compound, symmetry, system, functional, atomic volume [A^3/atom], experiment
Cr1 Mo2 N4 Ta1, No. 156, at p = 9 GPa, MACE-MPA-0 (machine-learned potential), 9.7, -
PbGePBr, Pmn21, -, rev-vdW-DF2, 25.6, -
Ag1 La1 Zn1, No. 187, -, RPBE, 24.9, -
orthorhombic perovskite NaNiF3, -, -, PBE+U, 11.8, "volume = 11.42 Å³/atom (293 K, diffraction)"